Calculated properties

orthorhombic Ag2MnSiSe4 (No. 31) by HSE06 → theoretical lowest direct bandgap 1.98 eV
tetragonal MgCdSe2 (No. 115) by HSE06 → theoretical lowest direct bandgap 2.44 eV, theoretical band gap with SOC 2.31 eV, mass density 4.43 g/cm^3, decomposition energy ΔE_d (compound minus competing phases) 5 meV atom⁻¹
tetragonal In2GeTe (No. 122) by HSE06 → theoretical lowest direct bandgap 0.39 eV, mass density 5.45 g/cm^3, decomposition energy ΔE_d (compound minus competing phases) 10 meV atom⁻¹
orthorhombic SrPbO3 (Pnma) by HSE06 → theoretical lowest direct bandgap 1.38 eV [observed: band gap 1.76 eV (optical)]
monoclinic Ag2Al2Te3Se (No. 5) by HSE06 → theoretical lowest direct bandgap 2.07 eV
rhombohedral Ba3Ir2O9 (No. 167) by HSE06 → theoretical lowest direct bandgap 2.35 eV
monoclinic AgZnInTe3 (No. 9) by HSE06 → theoretical lowest direct bandgap 1.21 eV
ZrSnSe4 (P-3m1) by HSE06 → theoretical lowest direct bandgap 1.71 eV